Calculated properties

- orthorhombic Ag2SO4 (Fddd): PBE formation enthalpy -0.83 eV per atom [measured: formation enthalpy -716 kJ/mol (298.15 K, evaluated thermochemical table)]
- MnWO4 (P2/c): B3LYP (remark: in its own antiferromagnetic order) magnetization M 0.00 μ_B/atom
- monoclinic In1 K1 S2 (C2/c): r²SCAN0 calculated minimum direct band gap 4.25 eV
- Cs2MgSn3Se8 (P212121): r²SCAN lattice parameter a 8.019 Å, b 13.161 Å, cell length c 18.675 Å [measured: a = 7.905, b = 12.766, c = 18.474 Å (293 K, diffraction, on the paper's own axes)]
- orthorhombic Pd1 Zr1 (Cmcm): SCAN formation enthalpy -0.79 eV per atom [measured: Pd1 Zr1 (Cm): formation enthalpy -122.6 kJ/mol (high-temperature mixing calorimetry at 1400 K)]
- perovskite MgNi3C: revPBE volume 11.3 A^3/atom
- orthorhombic LaGaO3 (Pnma): PBEsol compression modulus 172 GPa [measured: bulk modulus 165 GPa (second-order Birch-Murnaghan fit to published V-P data)]
- trigonal Mn4 Nb2 O9 (P-3c1): PBE+U formation enthalpy -2.55 eV per atom
- spinel ZnCr2Se4: r²SCAN+D3 (remark: D3 may have made this false) magnetization M 0.86 μ_B/atom [measured: saturation moment per atom 0.8571 μB (spinel, 2 K, magnetisation)]
- GdPd3 (Pm-3m): r²SCAN+rVV10 spin magnetic moment μS on the gadolinium atom 7.01 μB
- tetragonal Al2 Os1 (I4/mmm): LDA lattice parameter a 3.134 Å, cell length c 8.234 Å [measured: a = 3.162, c = 8.302 Å (MoSi2 type)]
- CsCu2I3 (Cmcm): HSE06 volume 38.1 A^3/atom [measured: volume 34.94 Å³/atom (diffraction)]
- trigonal SrGe2: r²SCAN+rVV10 lattice parameter a 4.110 Å, cell length c 5.128 Å [measured: a = 4.104, c = 5.165 Å (experimental value quoted from Evers et al.)]
- Ga1 P1, using the r²SCAN-relaxed structure: B3LYP calculated band gap Eg 2.81 eV [measured: band gap 2.26 eV (zinc blende, indirect)]
- calcite-type GaBO3 (R-3c): PBEsol lattice parameter a 4.588 Å, cell length c 14.196 Å [measured: a = 4.571, c = 14.192 Å (single crystal, 293 K, single-crystal X-ray diffraction)]
- spinel CdIn2O4 (Fd-3m): rev-vdW-DF2 lattice parameter a 9.251 Å [measured: a = 9.167 Å (spinel)]
- orthorhombic In2 Te3 (Imm2): r²SCAN+rVV10 formation enthalpy -0.41 eV per atom [measured: In2 Te3 (F-43m): formation enthalpy -191.7 kJ/mol]
- goslarite (ZnSO4·7H2O): vdW-DF3-opt2 elastic stiffness constant C33 37.0 GPa, elastic stiffness constant C44 12.5 GPa, elastic stiffness constant C66 19.5 GPa
- PdSe (P42/mbc): BEEF-vdW lattice parameter a 11.904 Å, cell length c 7.161 Å [measured: a = 11.565, c = 6.998 Å]
- cochromite (CoCr2O4), using the r2SCAN+U-optimized structure: PBEsol (remark: on the structure from r²SCAN+U, of the electrons alone, at long wavelengths) index of refraction 3.98, birefringence magnitude 0.000
- trigonal Br9 Cs3 Sb2 (P-3m1): revPBE volume 45.8 A^3/atom [measured: volume 37.80 Å³/atom (diffraction)]
- C14 ScFe2 (P63/mmc): HSE06+D3 lattice parameter a 5.044 Å, cell length c 8.104 Å [measured: a = 4.954, c = 8.104 Å (powder, energy-dispersive XRD at zero pressure)]
- orthorhombic Au3 Ho1 (Pmmn): r²SCAN0 formation enthalpy -0.77 eV per atom
- α-CsCl, using the r2SCAN-rVV10 relaxed structure: PBE0 calculated minimum direct band gap 7.40 eV [measured: band gap 8.3 eV (CsCl type, mostly low-temperature values)]
- cubic TiBr4: vdW-DF2 lattice parameter a 11.456 Å [measured: a = 11.27 Å (D1_1 (SnI4 type), diffraction)]
- monoclinic Cl3 In1 (C2/m): LDA volume 24.9 A^3/atom
- monoclinic Bi1 Ge1 Rb1 S4 (P21/c): r²SCAN+D3 formation enthalpy -0.77 eV per atom
- 2-MnP4 (P-1): revTPSS volume 14.3 A^3/atom [measured: volume 14.61 Å³/atom (diffraction)]
- monoclinic Ga2 Mg1 S4 (C2/c): B3LYP calculated band gap Eg 3.30 eV
- hexagonal Rh3 Th7 (P63mc): r²SCAN-L magnetization M 0.00 μ_B/atom
- triclinic B10 Ba2 O17 (P-1): optB88-vdW formation enthalpy -2.78 eV per atom
- CsCl-type ZrIr: BEEF-vdW formation enthalpy -0.80 eV per atom